At the DFT-LDA level, cubic calcium metasilicate perovskite (+1% uniaxial strain parallel to [001]) (remark: without LO-TO splitting) shows a highest Γ-point phonon frequency of 771 1/cm.
At the r2SCAN meta-GGA level, VPt [P4/mmm] (-2% uniaxial strain along [001]) (remark: without LO-TO splitting) shows a highest Γ-point phonon frequency of 244 1/cm.
At the PET-OMAD-S (machine-learned potential) level, NbRu5 [P-62m] (remark: without LO-TO splitting) shows a highest Γ-point phonon frequency of 228 1/cm.
At the DFT (PBEsol) level, Ge$_{7}$Si [No. 8] (remark: without LO-TO splitting) shows a highest Γ-point phonon frequency of 383 1/cm.
At the PET-MAD-S 1.6 (machine-learned potential) level, Sr2CuO3 [Immm] (remark: without LO-TO splitting) shows a highest Γ-point phonon frequency of 520 1/cm.
According to PET-OMat-S (machine-learned potential), Sn$_{2}$Ge$_{5}$Si [No. 156] (remark: without LO-TO splitting) has a highest Γ-point phonon frequency of 360 1/cm.
According to rVV10, calcium thioaluminate [No. 166] (under +4.5% shear between [1$\bar{1}$00] and [0001]) (remark: without LO-TO splitting) has a highest Γ-point phonon frequency of 568 1/cm.
According to r2SCAN meta-GGA, Ga$_{4}$AlP$_{4}$As [No. 119] (remark: without LO-TO splitting) has a highest Γ-point phonon frequency of 457 1/cm.
At the SevenNet-0+D3(BJ) (machine-learned potential) level, CaZnOSe [No. 186] (at the lattice parameters of CaZnOS) (remark: without LO-TO splitting) shows a highest Γ-point phonon frequency of 601 1/cm.
At the rVV10 level, β-vanadium pentoxide (+1.2% uniaxial strain parallel to [100]) (remark: without LO-TO splitting) shows a highest Γ-point phonon frequency of 1044 1/cm. Measurements on unstrained V2O5 (P21/m) find a highest zone-centre phonon of 1017 cm⁻¹ (powder, Raman spectroscopy).
According to r2SCAN meta-GGA, LaPdGe$_{2}$Si [No. 107] ((100) in-plane biaxial strain of -1%) (remark: without LO-TO splitting) has a highest Γ-point phonon frequency of 338 1/cm.
At the AM05 level, BiTeF [No. 186] ((0001) in-plane biaxial strain of -2%) (remark: without LO-TO splitting) shows a highest Γ-point phonon frequency of 223 1/cm.
At the PET-OMAD-S+D3(BJ) (machine-learned potential) level, Mo3S3Se2Te [P3m1] (-0.8% uniaxial strain along [1-100]) (remark: without LO-TO splitting) shows a highest Γ-point phonon frequency of 444 1/cm.
At the DFT (PBEsol) level, ScAgZnAl [No. 216] (at the lattice parameters of ScCuZnAl) (remark: without LO-TO splitting) shows a highest Γ-point phonon frequency of 289 1/cm.
At the DFT (PBEsol) level, ScSnIO$_{6}$ [No. 149] ((0001) in-plane biaxial strain of +1.2%) (remark: without LO-TO splitting) shows a highest Γ-point phonon frequency of 603 1/cm.
According to DFT (PBEsol), RbO$_{2}$Cl [No. 63] ((001) in-plane biaxial strain of +0.5%) (remark: without LO-TO splitting) has a highest Γ-point phonon frequency of 823 1/cm.